Simulation summary

| formula | space group | case | theory | remark | result | lab value |
|---|---|---|---|---|---|---|
| Mg3Y4Ga | P4/mmm | - | PET-OMAD-S (machine-learned potential) | - | volume 25.3 Å³/atom | - |
| Ba2MnP2O8 | C2/m | +1.6% biaxial strain in the (001) plane | HISS | - | volume 16.7 Å³/atom | unstrained Ba2MnP2O8 (P21/c): volume = 14.89 Å³/atom (diffraction) |
| AuNiS2 | C2/c | - | optPBE-vdW | doubtful: it includes the strain energy of another functional's geometry | energy of formation -0.29 eV/atom | - |
| Ti5Co4Al | P4/mmm | -3% biaxial strain in the (110) plane | mBEEF | doubtful | net moment 0.45 μB/atom | - |